DFT results

Formula	Space group	System	Method	Remark	Incompressibility [GPa]	measured
ZrS3	P21/m, No. 11	-	PET-OMat-S+D3(BJ) (machine-learned potential)	-	43	-
RbCs2Cl3	I4/mmm, No. 139	-	SevenNet-l3i5 (machine-learned potential)	-	9	-
LuCaNa3Se4	P-43m, No. 215	-	SevenNet-l3i5 (machine-learned potential)	-	31	-
AlInAs2	P3m1, No. 156	-	r2SCAN	-	66	-
OsO3	Pm-3m	-	PET-MAD-S 1.6 (machine-learned potential)	-	239	-
MoW4C5	Cm, No. 8	-	MACE-MPA-0 (machine-learned potential)	-	465	-
Mg3CdO4	P3m1, No. 156	-	PET-OMat-S (machine-learned potential)	-	106	-
Ge3Si3N8	R3, No. 146	-	PBE	-	218	-
Cu2InAl	P2/m, No. 10	-	SevenNet-l3i5 (machine-learned potential)	doubtful: it relaxed to a cell whose proportions differ from the given one's by over 8%	91	-
Sn2Hf2S7Se	Cm, No. 8	-	SevenNet-0 (machine-learned potential)	-	35	-
Ta2GeSi3	Amm2, No. 38	-	SevenNet-0 (machine-learned potential)	-	164	-
delta-NbN	-	on the lattice of ZrN	PET-OMAD-S (machine-learned potential)	-	184	unstrained NbN (Fm-3m): bulk modulus 292 GPa (single crystal, from measured single-crystal elastic constants)
NiCoFe	I4mm, No. 107	-	PET-OMat-S (machine-learned potential)	-	170	NiCoFe (alloy, Fm-3m): bulk modulus 177 GPa (from single-crystal sound velocities)
ScGaN2	R-3m	-	MACE-MPA-0 (machine-learned potential)	-	207	-
orthorhombic InS	-	started as Pnnm	LDA	-	44	-
Al4AsSb3	P-43m, No. 215	-	PBEsol	-	57	-
CaMgGe	F-43m	-	PBE+D3	-	40	-
NbTaP2	P-6, No. 174	-	PET-OMat-S (machine-learned potential)	-	141	-
V8CN	P4/mmm, No. 123	-	MACE-MPA-0 (machine-learned potential)	-	205	-
antiperovskite SnSr3O	-	-	PBEsol	-	49	-
In2Pt	I4/mcm, No. 140	-	PET-OMat-S (machine-learned potential)	-	90	-
RbCsI2	P4/mmm, No. 123	-	PBEsol	-	13	-
WO3	Pm-3m, No. 221	-	r2SCAN	-	256	WO3 (P21/c): bulk modulus 27 GPa
rock-salt SnAs	Fm-3m	-	PBEsol	-	74	-